Computed values

hybrid DFT (HSE06) gives As1 Mn1 Ru2 (Fm-3m, no. 225) (remark: without LO-TO splitting) a highest zone-center phonon frequency of 277 cm-1. DFT (r2SCAN) predicts that ZnCN2 (zinc cyanamide) (I-42d, no. 122) ([110] axis strained by -1.5%, remaining dimensions unchanged) (remark: without LO-TO splitting) has a highest zone-center phonon frequency of 2119 cm-1. PET-OMAD-S (machine-learned potential) predicts that Al5N2P3 (R3m) (-2.4% uniaxial strain along [11-20], other dimensions held) (remark: without LO-TO splitting) has a highest zone-center phonon frequency of 684 cm-1. MACE-MPA-0 (machine-learned potential) gives F6 Mn1 Zn1 (R-3, no. 148) (remark: without LO-TO splitting) a highest zone-center phonon frequency of 566 cm-1. HISS predicts that Mg4 Se3 Te1 (Pm-3m, no. 221) (+1% (111) biaxial strain) (remark: without LO-TO splitting) has a highest zone-center phonon frequency of 263 cm-1. DFT (r2SCAN) gives Ga6P2As3Sb (Pmm2) (remark: without LO-TO splitting) a highest zone-center phonon frequency of 368 cm-1. DFT (PBEsol) gives K3 Rb1 S2 (P-4m2, no. 115) (same cell size and shape as CsK3S2) (remark: without LO-TO splitting) a highest zone-center phonon frequency of 176 cm-1. DFT (r2SCAN) gives VFe4AlPb2 (R-3m) (remark: without LO-TO splitting) a highest zone-center phonon frequency of 279 cm-1. DFT (PBEsol) predicts that TaMo2SiC4 (P3m1) (remark: without LO-TO splitting) has a highest zone-center phonon frequency of 743 cm-1. SevenNet-0 (machine-learned potential) predicts that In3 Ti4 (P6/mmm, no. 191) (remark: without LO-TO splitting) has a highest zone-center phonon frequency of 321 cm-1. PET-OMAD-S (machine-learned potential) predicts that PdCu4Sb (F-43m) (remark: without LO-TO splitting) has a highest zone-center phonon frequency of 328 cm-1. DFT (r2SCAN) gives Ba2 La1 O6 Ru1 (R-3, no. 148) (+1.5% biaxial strain in (0001), no Poisson relaxation) (remark: not the ground state; without LO-TO splitting) a highest zone-center phonon frequency of 710 cm-1. Experimentally, S (Fddd) at ambient pressure has a highest zone-centre phonon of 476.8 cm⁻¹ (vibrational spectroscopy below 20 K). HSE06+D3 predicts that S (sulphur) (Cmcm, no. 63) (pressure: 6 GPa) (remark: without LO-TO splitting) has a highest zone-center phonon frequency of 788 cm-1. PET-OMat-S (machine-learned potential) gives ScPd2AgGa2 (P-3m1) (remark: without LO-TO splitting) a highest zone-center phonon frequency of 225 cm-1. DFT (PBEsol) gives Ag1 Au4 Ba2 Mg1 Zn4 (C2/m, no. 12) (remark: without LO-TO splitting) a highest zone-center phonon frequency of 232 cm-1. DFT (r2SCAN) gives Al2 As1 B1 P2 (I-4m2, no. 119) (uniaxially strained by +1% along [100]) (remark: without LO-TO splitting) a highest zone-center phonon frequency of 635 cm-1.